Computed values

| crystal | symmetry | method | result | experiment |
|---|---|---|---|---|
| MgTiMo₂O₆ | Imm2 | r2SCAN | calculated smallest valence-to-conduction band separation at the same k-point 0.50 eV | - |
| Ba₃BeSe₄ | I4̄3m | HSE06 | calculated smallest valence-to-conduction band separation at the same k-point 2.81 eV | - |
| Li2Ag4(CO3)3 | P1 | HSE06 | calculated smallest valence-to-conduction band separation at the same k-point 2.59 eV | - |
| cesium cadmium tribromide (CsCdBr₃) | I4/mcm | HSE06 | calculated smallest valence-to-conduction band separation at the same k-point 1.92 eV | CsCdBr3 (P63/mmc): optical gap = 4.1 eV (experimental value quoted from earlier work) |
| LuAlF6 | Fm-3m | r²SCAN0 | calculated smallest valence-to-conduction band separation at the same k-point 10.78 eV; ρ_calc 4.37 g/cm³; formation energy with respect to competing phases 29 meV/atom | - |
| ordered Mg₀.₅Cd₀.₅Te | R3m | HSE06 | calculated smallest valence-to-conduction band separation at the same k-point 2.22 eV | - |
| ordered Ba₀.₅Sr₀.₅CeO₃ | P2₁/m | HSE06 | calculated smallest valence-to-conduction band separation at the same k-point 4.17 eV | - |
| Rb₃SbS₂F₄ | P3m1 | HSE06 | calculated smallest valence-to-conduction band separation at the same k-point 2.87 eV | - |